Computed values

Within MS2, the hexagonal BiMn (11-20) surface [P63/mmc, No. 194] (6.3 Å thick) is found to have a work function of 4.17 eV.
the L10 CuAu (110) surface [P4/mmm, No. 123] (12.0 Å thick) was studied in MACE-MPA-0 (machine-learned potential), where its surface energy σ equals 1.00 J m⁻².
rhombohedral Ga2PBi [R3m, No. 160] was studied in DFT-PBE, where its volume equals 26.8 Å³/atom.
the hexagonal SrAs (10-10) surface [P-62m, No. 189] (14.3 Å thick) was studied in DFT-PBEsol, where its surface energy σ equals 0.88 J m⁻².
Within DFT-PBE, the rhombohedral TiBeCTe (11-20) surface [R3m, No. 160] (10.0 Å thick) (remark: doubtful: it includes the strain energy of another functional's geometry) is found to have a surface energy σ of -1.53 J m⁻².
Within DFT (LDA), Sb replacing W (Sb(W)) in hexagonal MoWTe4 [P-6m2, No. 187] (1 of 4 replaced) (remark: doubtful: it includes the strain energy of another functional's geometry) is found to have a substitutional energy of 2.52 eV.
Within PET-OMAD-S (machine-learned potential), Cu substituting for Si (next to 2 Co and 2 Ni) in CoNi2Si6 [Immm] (1 in 24) is found to have a substitutional energy of 0.47 eV.
Within DFT-PBE, a free-standing 2D crystal of SnZrTe4 is found to have an a of 3.990 Å, a unit-cell parameter b of 7.270 Å and a thickness t measured between outermost atomic centres of 3.577 Å.
As measured, WO3 (P21/c) has an electron affinity of 6.4 eV. the hexagonal WO3 (11-20) surface [P6/mmm, No. 191] (8.7 Å thick) was studied in DFT-PBE, where its conduction band minimum below the vacuum level equals 6.15 eV.
Within DFT-PBE, a film with its surfaces parallel to the (111) planes of CoSi2 (thickness of about 9 Å, with substitution of the outermost Si by V) is found to have a work function of 3.32 eV.
Within BLYP, a neutral Ir-site vacancy (V(Ir)) in orthorhombic IrTiO4 [Cmmm, No. 65] (simulation box of 24 atoms) is found to have a D(E) averaged from about 0.4 eV below to about 0.4 eV above EF of 0.532 states/eV per atom.
Within DFT (LDA), InBP2 [P3m1] (remark: doubtful: it includes the strain energy of another functional's geometry) is found to have a ΔHf of 0.14 eV per atom.
As measured, AlN (F-43m) has a smallest direct gap of 5.93 eV (film, spectroscopic ellipsometry). The (10-10) surface of layered hexagonal AlN [P63/mmc] (8.6 Å film) was studied in HSE06@PBE, where its calculated direct band gap equals 2.882 eV.
O replacing C (O(C)) (site 1 of 3) in monoclinic Nb2CN [Pm, No. 6] (1 of 6 replaced) was studied in LAK, where its D(E) averaged from about 0.4 eV below to about 0.4 eV above EF equals 0.366 states/eV per atom.
trigonal Ge3Si2C [P3m1, No. 156] was studied in DFT-PBE, where its a equals 3.748 Å and its lattice parameter c equals 9.265 Å.
the hexagonal In (0001) surface [P63/mmc, No. 194] (13.8 Å thick) was studied in DFT-PBE, where its average nearest-neighbour interatomic distance equals 3.363 Å, its distance between the top and bottom atomic planes of the slab equals 10.99 Å and its minimum interatomic distance equals 3.349 Å.
monoclinic Pb4SOSeTe [P2/m, No. 10] was studied in MACE-MPA-0 (machine-learned potential), where its volume equals 28.3 Å³/atom.
Ga5P4As [Imm2] was studied in DFT-PBE, where its conduction-band effective mass equals 0.08 m0.
As replacing S (As(S)) in rhombohedral CaS [R-3m, No. 166] (doped at 1 in 16, biaxially strained by +1.2% in the (111) plane) was studied in DFT-PBE, where its total magnetization of the cell equals 0.996 μ_B and its max. atomic spin moment ms equals 0.305 μ_B.
A free-standing 2D crystal of BiInSb4Se6Te3 was studied in DFT (r2SCAN) (remark: doubtful), where its conduction band minimum below the vacuum level equals 4.74 eV.
Measurements on MgO (rocksalt, Fm-3m) find an electron affinity of 0.85 eV (300 K). The (0001) surface of h-MgO [P63/mmc] (10.6 Å film) was studied in DFT-PBEsol, where its conduction band minimum below the vacuum level equals 2.32 eV.
the rhombohedral Ga2In3P4As (11-20) surface [R3m, No. 160] (8.2 Å thick) was studied in DFT-PBEsol, where its conduction band minimum below the vacuum level equals 3.81 eV.
Within rev-vdW-DF2, orthorhombic MoWSe4 [Pmma, No. 51] is found to have a volume of 21.1 Å³/atom.
Within rev-vdW-DF2, a sheet of BN [P-6m2] (1 layer) is found to have an average nearest-neighbour interatomic distance of 1.450 Å, a thickness t measured between outermost atomic centres of 0.000 Å and an a of 2.511 Å.
Within DFT-PBEsol, the orthorhombic WP2 (010) surface [Cmc21, No. 36] (5.6 Å thick) is found to have a D(E) averaged from about 0.2 eV below to about 0.2 eV above EF of 0.806 states/eV per atom.
Within DFT-PBEsol, rhombohedral Al2Ga2InP5 [R3m, No. 160] is found to have a bulk modulus of 81 GPa.
Measurements on the (110) surface of GaAs (F-43m) find an ionisation energy of 5.49 eV ((110) face, photothreshold). The (110) surface of zinc-blende GaAs [F-43m] (4.1 Å film) was studied in DFT-PBE, where its ionisation energy equals 5.25 eV.
the rhombohedral RbCsClI (11-20) surface [R3m, No. 160] (10.2 Å thick) was studied in DFT-PBE, where its surface energy σ equals 0.15 J m⁻².
Neutral Ag on the Cu site (Ag(Cu)) in orthorhombic SnCu2Ag [Cmcm, No. 63] (32-atom cell, chemical potentials of the pure elements) was studied in DFT (r2SCAN) (remark: doubtful: it includes the strain energy of another functional's geometry), where its E_form equals 0.23 eV.
A free-standing 2D crystal of rhombohedral SnBaPCl [R3m, No. 160] (thickness of 2 layers) was studied in DFT (LDA) (remark: doubtful), where its ionisation energy equals 4.00 eV.
Within DFT (r2SCAN), In2GaAlO6 [Cm] is found to have a ΔHf of -2.15 eV per atom.
HfSnSe3Te [P3m1] was studied in PBE+D3(BJ), where its bulk modulus equals 34 GPa.